First-principles data

Formula, Space group, Case, Theory, Remark, Result, experiment
MnCoGe, "P63/mmc, #194", under biaxial strain of +2% in the (0001) plane, r2SCAN, -, magnetization M 1.46 μB/atom, "unstrained MnCoGe (Ni2In type, P63/mmc): saturation moment per atom 0.92 μB"
PdReS4, Imma, -, PBE, -, density of states within about 0.4 eV of the Fermi energy 0.585 states/eV per atom, -
Mg2AlVO6, "Cc, #9", -, PBE, -, enthalpy of formation -2.68 eV/atom, -
rhombohedral LAO, "R-3c, #167", -, r2SCAN, -, energy relative to the Pm-3m phase -2.78 meV atom⁻¹, -
MgZn3O4, Pmm2, +1.6% uniaxial strain along [100], PBE, -, calculated direct band gap 1.208 eV, "Mg0.25Zn0.75O (alloy, wurtzite, P63mc): band gap 3.8 eV (film, 300 K, optical absorption)"
diamond-structure metallic lead, "Fd-3m, #227", -, LDA, -, density of states within about 0.2 eV of the Fermi energy 0.287 states/eV per atom; average Fermi velocity 8.042 10⁵ m/s, -
YScInN3, "P-3m1, #164", "P-3m1 ordered phase, 33% dissimilar pairs", optB88-vdW, doubtful: it includes the strain energy of another functional's geometry, enthalpy of formation -1.34 eV/atom, -
ordered MgGa0.5Al1.5O4, "C2/m, #12", under biaxial strain of -0.8% in the (100) plane, MACE-MPA-0 (machine-learned potential), -, cell volume per atom 9.7 Å3/atom, -
Pt3PdGe4, "Pm, #6", [010] axis strained uniaxially by +2%, r2SCAN, -, longest Pd bond length in the first coordination shell 3.015 Å; mean lateral strain ε_lat -0.686 %, -
Pb2HfTiO6, P4/mmm, -, r²SCAN+rVV10, -, cell volume per atom 13.0 Å3/atom, -
SrSnBr4, "P4/nmm, #129", -, rVV10, -, cell volume per atom 31.8 Å3/atom, -
CuVS2, "P-3m1, #164", -, HSE06, not the ground state, magnetization M 0.50 μB/atom, -
wurtzite-derived zinc silicon nitride, -, 20 GPa, r2SCAN, -, longest Zn bond length in the first coordination shell 1.994 Å; volumetric change -7.566 %, -
beta-Fe2PO5, "I41/amd, #141", under biaxial strain of -2% in the (001) plane, PBEsol, -, calculated energy band gap 0.00 eV, -
scandium tantalate, "P-4m2, #115", -, GW (G0W0 from PBE), -, calculated energy band gap 3.81 eV, -
WSiC2, P3m1, -, r2SCAN, -, lowest Γ-point phonon frequency excluding acoustic modes (imaginary reported as negative) 63.51 cm^-1, -
FePt2Ni, "P2/m, #10", -, SCAN, doubtful: it includes the strain energy of another functional's geometry, enthalpy of formation -0.29 eV/atom, -
Ag2CuIn, Pmm2, -, r2SCAN, -, mass density 9.667 g/cc; average nearest-neighbor distance ⟨d_NN⟩ 2.819 Å; a 4.631 Å; lattice parameter b 5.993 Å; unit-cell edge length c 4.878 Å; mean In-site bond distance (CN = 12) 2.889 Å, -
InAl5N6, P3m1, +1.8% shear strain between [0001] and [11-20], PBEsol, -, effective mass of electrons 0.36 m0, -
yttrium niobate, "P21, #4", "under biaxial strain of -3% in the (001) plane, other dimensions fixed", GW (G0W0 from PBE), -, calculated energy band gap 3.84 eV, "unstrained YNbO4 (C2/c): band gap 4.1 eV (powder, absorption edge and luminescence excitation)"
AuAg3In3Ga, "Amm2, #38", under biaxial strain of -1% in the (010) plane, AM05, -, "density of states within about 0.2 eV of the Fermi energy 0.307 states/eV per atom; strain energy E_s 1.720 meV atom⁻¹; average in-plane normal stress (+ tensile, − compressive) -1.025 GPa", -
Si5Ge7, "C2, #5", -, PET-OMat-S (machine-learned potential), without LO-TO splitting, highest-frequency Γ mode without LO–TO splitting 433 cm^-1, -
Ni3GeSi2, Pm, -1% uniaxial strain along [001], SevenNet-0 (machine-learned potential), -, strain energy E_s 0.121 meV atom⁻¹; uniaxial stress (tension positive) -0.311 GPa, -
AuSbSSe, "R3m, #160", 4 GPa, PBE+D3, doubtful: the gap is so narrow that the bands may be inverted, effective mass of electrons 0.22 m0, -
W2MoCrN4, "P-3m1, #164", [0001] axis strained uniaxially by -3%, SevenNet-0 (machine-learned potential), -, strain energy E_s 15.02 meV atom⁻¹; uniaxial stress (tension positive) -14.58 GPa, -
rock-salt ZrC, Fm-3m, -, LDA, -, enthalpy of formation -0.94 eV/atom, formation enthalpy -1.0191 eV/atom (298 K)
NbHf3O8, P2/m, +3% uniaxial strain along [010], r2SCAN, -, longest Hf bond length in the first coordination shell 2.109 Å; mean lateral strain ε_lat -0.991 %, -
Sn6C5Ge, "P31m, #157", -, r2SCAN, -, cell volume per atom 17.8 Å3/atom, -
Li8VO6, "R-3, #148", 2.5 GPa, LAK, -, magnetization M 0.07 μB/atom, -
HfZrO4, P-4m2, -, PET-OMat-S (machine-learned potential), -, cell volume per atom 11.4 Å3/atom, -
ordered PdSe0.5Te0.5, "P-6m2, #187", under biaxial strain of -1% in the (0001) plane, PET-MAD-S 1.6 (machine-learned potential), -, lowest Γ-point phonon frequency excluding acoustic modes (imaginary reported as negative) 77.64 cm^-1, -
InGe, "F-43m, #216", -, PBEsol, -, density of states within about 0.2 eV of the Fermi energy 0.663 states/eV per atom; average Fermi velocity 6.994 10⁵ m/s; C11 42.35 GPa; C12 46.13 GPa; C44 -0.94 GPa, -